Calculated properties

Q: What does r2SCAN give for tetragonal CuNiF4 (I41md, no. 109)?
A: The maximum local magnetic moment is 1.69 Bohr magnetons, the magnetic polarization J is 0.00 T and the energetic preference for ferromagnetism over the lowest-lying alternative ordering is -30 meV per magnetic atom.

Task: estimate the r2SCAN+U result for tetragonal Rb2MnF5 (I4mm, no. 107).
Answer: maximum local magnetic moment 3.19 Bohr magnetons, magnetic polarization J 0.30 T and energetic preference for ferromagnetism over the lowest-lying alternative ordering 0.0 meV per magnetic atom
Measurements on Rb2MnF5 (P4/mmm) find an ordered moment of 3.3 μB (for Mn, give or take 0.1, by neutron diffraction, on a powder).

Task: estimate the PBE result for monoclinic Mn3RhSi (P21, no. 4).
Answer: maximum local magnetic moment 3.03 Bohr magnetons, magnetic polarization J 0.00 T, magnitude of the spin polarization at the Fermi level 0.0 % and energetic preference for ferromagnetism over the lowest-lying alternative ordering -171 meV per magnetic atom

Task: estimate the r2SCAN result for monoclinic CaCuFe2O5 (P21/m, no. 11).
Answer: maximum local magnetic moment 3.72 Bohr magnetons, magnetic polarization J 0.00 T and energetic preference for ferromagnetism over the lowest-lying alternative ordering -72 meV per magnetic atom

Task: estimate the r2SCAN result for ThCrAsN (P4/nmm).
Answer: maximum local magnetic moment 3.08 Bohr magnetons, magnetic polarization J 0.00 T, magnitude of the spin polarization at the Fermi level 0.0 % and energetic preference for ferromagnetism over the lowest-lying alternative ordering -177 meV per magnetic atom

Task: estimate the r2SCAN result for tetragonal NiMnTeO6 (P42nm, no. 102) (remark: the magnetic order is undecided).
Answer: maximum local magnetic moment 2.63 Bohr magnetons, magnetic polarization J 0.63 T and energetic preference for ferromagnetism over the lowest-lying alternative ordering 0.6 meV per magnetic atom

Task: estimate the r2SCAN+U result for orthorhombic Sr2Co2O5 (Pmc21, no. 26).
Answer: maximum local magnetic moment 2.83 Bohr magnetons, magnetic polarization J 0.00 T and energetic preference for ferromagnetism over the lowest-lying alternative ordering -171.1 meV per magnetic atom
Experimentally, SrCoO2.5 (Ima2) has an ordered moment of 3.12 μB (for Co, give or take 0.13, the larger of two, on the octahedral site, at 10 K, by neutron diffraction, on a powder).

Q: What does r2SCAN+U give for rhombohedral CuFe5O8 (R-3m, no. 166)?
A: The maximum local magnetic moment is 3.91 Bohr magnetons, the magnetic polarization J is 0.39 T, the magnitude of the spin polarization at the Fermi level is 100 % and the energetic preference for ferromagnetism over the lowest-lying alternative ordering is -202 meV per magnetic atom.
When Cu0.5Fe2.5O4 (alloy, Fd-3m) is measured, the saturation moment per atom is 0.7 μB (saturation magnetization at 10 K).

Q: What does r2SCAN give for Tl2Nb2F11 (I4/mmm) (remark: the magnetic order is undecided)?
A: The maximum local magnetic moment is 0.22 Bohr magnetons, the magnetic polarization J is 0.04 T, the magnitude of the spin polarization at the Fermi level is 100 % and the energetic preference for ferromagnetism over the lowest-lying alternative ordering is 1 meV per magnetic atom.

Task: estimate the r2SCAN+U result for Mg5Ni2O8 (P-1).
Answer: maximum local magnetic moment 1.00 Bohr magnetons, magnetic polarization J 0.16 T and energetic preference for ferromagnetism over the lowest-lying alternative ordering 3 meV per magnetic atom

Task: estimate the r2SCAN result for tetragonal TiMo6Mn (I4/mmm, no. 139).
Answer: maximum local magnetic moment 2.88 Bohr magnetons, magnetic polarization J 0.14 T, magnitude of the spin polarization at the Fermi level 37 % and energetic preference for ferromagnetism over the lowest-lying alternative ordering 96 meV per magnetic atom

Q: What does r2SCAN+rVV10 give for gamma′-Ni3Ga?
A: The maximum local magnetic moment is 0.37 Bohr magnetons, the magnetic polarization J is 0.25 T, the magnitude of the spin polarization at the Fermi level is 59 % and the energetic preference for ferromagnetism over the lowest-lying alternative ordering is 29 meV per magnetic atom.
When Ni3Ga (Pm-3m) is measured, the saturation moment per atom is 0.122 μB (doped with 1 at.% Fe; printed per Fe atom, magnetization).

Task: estimate the r2SCAN+U result for monoclinic FePO4 (Cc, no. 9).
Answer: maximum local magnetic moment 3.85 Bohr magnetons, magnetic polarization J 0.00 T and energetic preference for ferromagnetism over the lowest-lying alternative ordering -18 meV per magnetic atom
Experiment gives FePO4 (Pnma) an ordered moment of 4.15 μB (for Fe, at 2 K, by neutron diffraction, on a powder).

Task: estimate the r2SCAN result for rhombohedral NaSr3IrO6 (R-3c, no. 167) (remark: the magnetic order is undecided).
Answer: maximum local magnetic moment 0.83 Bohr magnetons, magnetic polarization J 0.15 T and magnitude of the spin polarization at the Fermi level 100 %

Task: estimate the r2SCAN result for LaMnZn (P4/nmm) (remark: the magnetic order is undecided).
Answer: maximum local magnetic moment 3.93 Bohr magnetons, magnetic polarization J 0.65 T, magnitude of the spin polarization at the Fermi level 23 % and energetic preference for ferromagnetism over the lowest-lying alternative ordering 3 meV per magnetic atom

Task: estimate the r2SCAN result for tetragonal VFe2Ru (P4mm, no. 99).
Answer: maximum local magnetic moment 3.09 Bohr magnetons, magnetic polarization J 1.12 T, magnitude of the spin polarization at the Fermi level 31 % and energetic preference for ferromagnetism over the lowest-lying alternative ordering 10 meV per magnetic atom

Q: What does r2SCAN give for orthorhombic GdIrBi (Pnma, no. 62) (remark: the magnetic order is undecided)?
A: The maximum local magnetic moment is 7.06 Bohr magnetons, the magnetic polarization J is 0.00 T, the magnitude of the spin polarization at the Fermi level is 0.0 % and the energetic preference for ferromagnetism over the lowest-lying alternative ordering is -1 meV per magnetic atom.

Q: What does r2SCAN give for NiVO4 (C2/c)?
A: The maximum local magnetic moment is 0.89 Bohr magnetons, the magnetic polarization J is 0.00 T and the energetic preference for ferromagnetism over the lowest-lying alternative ordering is -2 meV per magnetic atom.

Task: estimate the r2SCAN result for SrCuFeF7 (C2/c).
Answer: maximum local magnetic moment 3.95 Bohr magnetons, magnetic polarization J 0.00 T and energetic preference for ferromagnetism over the lowest-lying alternative ordering -46 meV per magnetic atom

Task: estimate the r2SCAN result for triclinic RbCuFeF6 (P1, no. 1).
Answer: maximum local magnetic moment 3.95 Bohr magnetons, magnetic polarization J 0.00 T and energetic preference for ferromagnetism over the lowest-lying alternative ordering -57 meV per magnetic atom

Task: estimate the r2SCAN+U result for rhombohedral MnWMoO7 (R3, no. 146).
Answer: maximum local magnetic moment 4.20 Bohr magnetons, magnetic polarization J 0.00 T and energetic preference for ferromagnetism over the lowest-lying alternative ordering -2 meV per magnetic atom

Q: What does r2SCAN give for tetragonal K4CuO4 (I-4, no. 82)?
A: The maximum local magnetic moment is 1.03 Bohr magnetons, the magnetic polarization J is 0.00 T and the energetic preference for ferromagnetism over the lowest-lying alternative ordering is -14 meV per magnetic atom.

Task: estimate the r2SCAN+U+rVV10 result for 1T-MnO2 (P-3m1).
Answer: maximum local magnetic moment 2.70 Bohr magnetons, magnetic polarization J 1.11 T and energetic preference for ferromagnetism over the lowest-lying alternative ordering 1 meV per magnetic atom
Experimentally, MnO2 (rutile, P42/mnm) has an ordered moment of 2.34 μB (for Mn, neutron scattering).

Task: estimate the r2SCAN+U result for ZnFe5O8 (Pmma).
Answer: maximum local magnetic moment 4.01 Bohr magnetons, magnetic polarization J 1.23 T and energetic preference for ferromagnetism over the lowest-lying alternative ordering -63 meV per magnetic atom
When Zn0.5Fe2.5O4 (alloy, spinel, Fd-3m) is measured, the saturation moment per atom is 0.829 μB.

Q: What does r2SCAN give for FeCoAs (P4/nmm)?
A: The maximum local magnetic moment is 3.14 Bohr magnetons, the magnetic polarization J is 1.32 T, the magnitude of the spin polarization at the Fermi level is 15 % and the energetic preference for ferromagnetism over the lowest-lying alternative ordering is 19 meV per magnetic atom.

Q: What does r2SCAN+U give for monoclinic Cr2Ta4O13 (C2/m, no. 12)?
A: The maximum local magnetic moment is 2.37 Bohr magnetons, the magnetic polarization J is 0.00 T and the energetic preference for ferromagnetism over the lowest-lying alternative ordering is -1 meV per magnetic atom.

Task: estimate the r2SCAN result for tetragonal Nb4Co7Ga2Ge2 (P-421m, no. 113).
Answer: maximum local magnetic moment 1.43 Bohr magnetons, magnetic polarization J 0.40 T, magnitude of the spin polarization at the Fermi level 100 % and energetic preference for ferromagnetism over the lowest-lying alternative ordering 42 meV per magnetic atom

Q: What does r2SCAN+rVV10 give for Sr3Re2O7 (I4/mmm)?
A: The maximum local magnetic moment is 1.13 Bohr magnetons, the magnetic polarization J is 0.00 T and the energetic preference for ferromagnetism over the lowest-lying alternative ordering is -420 meV per magnetic atom.

Q: What does r2SCAN+rVV10 give for rhombohedral RbIrCl6 (R-3, no. 148)?
A: The maximum local magnetic moment is 0.78 Bohr magnetons, the magnetic polarization J is 0.00 T and the energetic preference for ferromagnetism over the lowest-lying alternative ordering is -8.8 meV per magnetic atom.

Task: estimate the r2SCAN+rVV10 result for monoclinic Cu5O6 (C2/m, no. 12) (remark: the magnetic order is undecided).
Answer: maximum local magnetic moment 0.56 Bohr magnetons, magnetic polarization J 0.00 T, magnitude of the spin polarization at the Fermi level 0.0 % and energetic preference for ferromagnetism over the lowest-lying alternative ordering -11 meV per magnetic atom

Task: estimate the r2SCAN+U+rVV10 result for trigonal VWCl6 (P-31m, no. 162).
Answer: maximum local magnetic moment 1.91 Bohr magnetons, magnetic polarization J 0.00 T and energetic preference for ferromagnetism over the lowest-lying alternative ordering -9 meV per magnetic atom

Q: What does r2SCAN give for SmMnSi (P4/nmm) (remark: 4f moments left out)?
A: The maximum local magnetic moment is 3.69 Bohr magnetons, the magnetic polarization J is 0.00 T, the magnitude of the spin polarization at the Fermi level is 0.0 % and the energetic preference for ferromagnetism over the lowest-lying alternative ordering is -180 meV per magnetic atom.